DFT results

Task: estimate the DFT-r2SCAN result for anhydrous lithium hydroxide (space group No. 160) (-4.5% strain along the [0001] axis, no transverse cell relaxation).
Answer: lowest optical phonon frequency at Γ (imaginary shown as negative) 381.3 cm-1 and mean electronic dielectric constant ε∞ 2.452

Q: What does PET-MAD-S 1.6 (machine-learned potential) give for PbMgCdSn2S5 (space group No. 42) (I4mm atomic arrangement with 0% mixed pairs)?
A: The average volume per atom is 23 Å3/atom.

Task: estimate the PBEsol+D3(BJ) result for GaAlBi2 (space group No. 156).
Answer: lowest optical phonon frequency at Γ (imaginary shown as negative) 22.16 cm-1

Task: estimate the PBE+D3(BJ) result for CuAu-ordered Ga2AsP (space group P-4m2) (-4.5% biaxial strain in the (001) plane).
Answer: reciprocal of the direction-averaged inverse hole effective mass 0.149 m0, strain energy 39.09 meV atom⁻¹ and average in-plane stress (tensile positive) -6.659 GPa

Q: What does DFT-PBE give for diphosphorus trioxide (space group No. 164) (at 3 GPa)?
A: The unit cell dimension a is 3.731 Å, the length of lattice vector c is 4.442 Å, the crystallographic density Dx is 3.409 g/cm^3, the mean NN distance is 1.790 Å and the average nearest-neighbor distance at the 7-coordinate P site is 2.229 Å.
As measured, P2O3 (monoclinic, P21/m) at ambient pressure has a density of 2.135 g/cm³.

Task: estimate the WC result for TiMoCoAl (space group No. 47) ((010)-plane biaxial strain: +1.5%).
Answer: average volume per atom 14 Å3/atom

Task: estimate the GFN1-xTB (tight binding) result for Bi2Te2Se (space group No. 166).
Answer: average volume per atom 28 Å3/atom

Task: estimate the DFT-PBE result for Ga2PN (space group P-4m2) (at 8 GPa).
Answer: average volume per atom 15 Å3/atom

Task: estimate the DFT-r2SCAN result for rock-salt SnSb (space group Fm-3m) (remark: doubtful: the k-mesh, or the interpolation on it, may be too coarse).
Answer: D(E) averaged from about 0.2 eV below to about 0.2 eV above EF 0.399 states/eV per atom and average Fermi velocity 14.20 10⁵ m/s

Task: estimate the DFT-PBEsol result for LaCrGe3 (space group No. 194) (ferromagnetic order).
Answer: D(E) averaged from about 0.2 eV below to about 0.2 eV above EF 0.393 states/eV per atom, spin polarization ratio near the Fermi energy -45.06 % and max. atomic spin moment ms 1.571 Bohr magnetons
When LaCrGe3 (hexagonal perovskite, P63/mmc) is measured, the ordered moment is 1.4 μB (for Cr, 5 K, neutron powder diffraction).

Q: What does DFT-PBEsol give for Mn4InAlB4 (space group No. 65) (AFM stacking of FM (001) layers)?
A: The average volume per atom is 10 Å3/atom.

Task: estimate the AM05 result for ThAu2 (space group No. 191).
Answer: average volume per atom 22 Å3/atom
In the lab, it shows a volume of 22.06 Å³/atom (diffraction).

Task: estimate the DFT-PBE result for HgBa2Ca2Cu3O8 (space group P4/mmm) (+0.75% biaxial strain in the (100) plane).
Answer: computed electronic band gap 0.0 eV

Task: estimate the GFN1-xTB (tight binding) result for B4SbP3 (space group No. 215) ((110)-plane biaxial strain: +3%).
Answer: reciprocal of the direction-averaged inverse hole effective mass 0.195 m0, strain energy 24.19 meV atom⁻¹ and average in-plane stress (tensile positive) 9.424 GPa

Q: What does DFT (LDA) give for cubic potassium silicofluoride (space group No. 225) (ε_[111] = +1.5%, uniaxial)?
A: The average volume per atom is 13 Å3/atom.
Experimentally, unstrained K2SiF6 (Fm-3m) has a volume of 14.99 Å³/atom (diffraction).

Q: What does DFT-r2SCAN give for Ir2Si (space group No. 194) (at 20 GPa)?
A: The unit cell dimension a is 4.096 Å, the length of lattice vector c is 5.326 Å, the crystallographic density Dx is 17.70 g/cm^3, the mean NN distance is 2.464 Å, the shortest Si nearest-neighbour distance is 2.365 Å and the longest Si bond length in the first coordination shell is 2.365 Å.
Experimentally, Ir2Si (Pnma) at ambient pressure has a density of 17.066 g/cm³ (X-ray).

Task: estimate the DFT-PBE result for PdCo3 (space group No. 65).
Answer: D(E) averaged from about 0.2 eV below to about 0.2 eV above EF 1.162 states/eV per atom, average Fermi velocity 2.867 10⁵ m/s, spin polarization ratio near the Fermi energy -75.50 % and max. atomic spin moment ms 1.792 Bohr magnetons

Task: estimate the PBEsol+D3(BJ)-ATM result for rock-salt MgS (space group Fm-3m) (at 2.5 GPa).
Answer: static relative permittivity 12
As measured, MgS (rock salt, Fm-3m) at ambient pressure has a static permittivity of 11.

Q: What does PET-OMat-S (machine-learned potential) give for Zr3CN2 (space group No. 71)?
A: The average volume per atom is 12 Å3/atom.

Q: What does PBE+U give for Gd2FeSbO7 (space group Imma)?
A: The unit cell dimension a is 7.322 Å, the lattice constant b is 7.439 Å and the length of lattice vector c is 10.40 Å.

Q: What does PET-OMat-S (machine-learned potential) give for CaBe2Ge2-type LaNi2As2 ((001)-plane biaxial strain: -3.6%)?
A: The average volume per atom is 17 Å3/atom.

Q: What does DFT-PBEsol give for LaAgO2 (space group No. 166) (same cell size and shape as LuAgO2)?
A: The electron band mass is 0.48 m0.

Task: estimate the DFT-PBEsol result for B2 CoFe (space group Pm-3m) (remark: doubtful).
Answer: D(E) averaged from about 0.2 eV below to about 0.2 eV above EF 0.682 states/eV per atom

Q: What does HSE06@PBE give for Li4C2PN3 (space group No. 38) (+2.4% strain along the [001] axis, no transverse cell relaxation)?
A: The computed electronic band gap is 3.1 eV.

Task: estimate the DFT-PBEsol result for Pb4Ge2Se4TeS (space group No. 38).
Answer: average volume per atom 27 Å3/atom

Task: estimate the WC result for titanium monoaluminide (space group No. 166) (remark: doubtful: it includes the strain energy of another functional's geometry).
Answer: E − E(P-6m2) 64.97 meV atom⁻¹

Task: estimate the r2SCAN+rVV10 result for PbZnS2 (space group No. 187).
Answer: formation energy -0.6 eV atom⁻¹

Q: What does HSE06@PBE give for Ba2MgB6O12 (space group R-3)?
A: The computed electronic band gap is 6.9 eV.
In the lab, it shows an optical gap of 6.97 eV (single crystal, UV transmission cut-off).

Task: estimate the CHGNet 0.3.0 (machine-learned potential) result for CaZn2O3 (space group No. 146) (at 5 GPa).
Answer: average volume per atom 13 Å3/atom

Q: What does rVV10 give for Mo2S2SeTe (space group No. 156) (+1% (0001) biaxial strain, out-of-plane dimension fixed) (remark: without LO-TO splitting)?
A: The highest Γ-point phonon frequency is 402 cm-1.

Task: estimate the r2SCAN+rVV10 result for ScB3As4 (space group No. 44) (at 3 GPa).
Answer: D(E) averaged from about 0.2 eV below to about 0.2 eV above EF 0.480 states/eV per atom

Task: estimate the PBEsol+D3 result for InGaAs2 (space group No. 156) (remark: without LO-TO splitting).
Answer: highest Γ-point phonon frequency 253 cm-1